First-principles data

GGA-PBEsol run on CaPdAgSi2 (calcium palladium silver silicide) in I-4m2, No. 119 (remark: without LO-TO splitting) finished: maximum zone-center phonon frequency (no LO-TO splitting) = 421 cm⁻¹
HSE run on BeZn2Te3 (beryllium zinc telluride) in P3m1, No. 156, at 1.5 GPa finished: volumetric change = -2.725 %
r²SCAN run on ordered Cd0.5Mg0.5S0.5Te0.5 in Pmm2, No. 25, -1.5% equibiaxial strain in (100) finished: lowest zone-centre optic mode frequency (negative when imaginary) = 54.11 cm⁻¹, ⟨ε_∞⟩ = 5.447, directionally averaged long-wavelength refractive index = 2.334
HSE run on ordered Ga0.5Al0.5BP2 in Pm, No. 6 finished: minimum distance from P to its nearest neighbors = 1.964 angstrom, longest center-to-vertex distance in the P coordination polyhedron = 2.359 angstrom
HSE run on NaGeO6I in P312, -1% biaxial strain in the (0001) plane finished: lowest zone-centre optic mode frequency (negative when imaginary) = 147.2 cm⁻¹
GGA-PBEsol run on Li2MgCdBiSb in Pmm2, No. 25 (remark: doubtful: the gap is so narrow that the bands may be inverted) finished: hole effective mass (harmonic mean over directions) = 0.063 mₑ
r2SCAN0 run on magnesium metagermanate ilmenite, uniaxial [0001] strain of -3% finished: calculated E_g = 7.18 eV [experimental value: unstrained MgGeO3 (Pbca): optical gap 5.68 eV (polycrystal, 295 K, diffuse reflectance)]
HSE run on CaSc2ZrO6 in R3 finished: calculated E_g = 6.14 eV
DSH run on AgGaSeTe in I212121, No. 24 finished: calculated E_g = 1.60 eV
PET-MAD-S 1.6 (machine-learned potential) run on ordered Mg0.5Zn0.5InF3 in Fm-3m, No. 225 finished: Voigt–Reuss–Hill shear modulus = 32.80 GPa, E_VRH = 86.52 GPa, C11 = 119.7 GPa, C12 = 59.55 GPa, C44 = 34.76 GPa, highest Γ-point phonon frequency of the simulation cell = 449.9 cm⁻¹
LDA run on CsLi2Sb in Fm-3m finished: V/N = 25.8 Å3/atom
HSE run on NbRuIrCo in Pmmm, at 4.5 GPa finished: V/N = 13.3 Å3/atom
r²SCAN run on Zn-Ni-Au compound Zn4NiAu in P4/mmm, No. 123 finished: V/N = 13.7 Å3/atom
r²SCAN run on MgY3C in Pm-3m finished: unit cell dimension a = 4.994 angstrom, density = 4.040 g/cm³, avg. NN distance r_NN = 2.704 angstrom
WC run on Na2LaScSeS3 in Pm, No. 6, (010) in-plane biaxial strain of +2%, no out-of-plane cell relaxation finished: calculated lowest direct bandgap = 1.836 eV
r²SCAN run on La-Pd-Al compound LaPd2Al3 in P6/mmm, No. 191 finished: E_f = -0.88 eV/atom
optPBE-vdW run on RbAg3Te2 (rubidium silver telluride) in P-3m1, No. 164 (remark: doubtful: it relaxed to a cell whose proportions differ from the given one's by over 8%; without LO-TO splitting) finished: maximum zone-center phonon frequency (no LO-TO splitting) = 211 cm⁻¹
PET-OMAD-S (machine-learned potential) run on Mg-Au-Cu compound Mg2AuCu in P4/mmm, No. 123 finished: compression modulus = 79 GPa
rVV10 run on Cu2WBr6 (copper tungsten bromide) in R-3, No. 148 (remark: doubtful) finished: near-Fermi-level density of states (DOS, window half-width ≈ 0.2 eV) = 0.461 states/eV per atom, largest atomic spin magnetic moment = 1.493 μ_B
r²SCAN run on Ti2Ge (titanium germanide) in I4/mmm, No. 139 finished: E_f = -0.52 eV/atom
HSE run on Si4C3Ge in I-42m finished: calculated E_g = 0.80 eV
TASK run on Sc3InN4 in Cmmm finished: calculated E_g = 1.64 eV
MACE-MPA-0 (machine-learned potential) run on LaAuTe2 (lanthanum gold telluride) in C2/m, No. 12 (remark: doubtful: it relaxed to a cell whose proportions differ from the given one's by over 8%) finished: E_f = -0.99 eV/atom
GGA-PBEsol run on Ba2Sr2O3 (barium strontium oxide) in Cmm2, No. 35 finished: V/N = 28.1 Å3/atom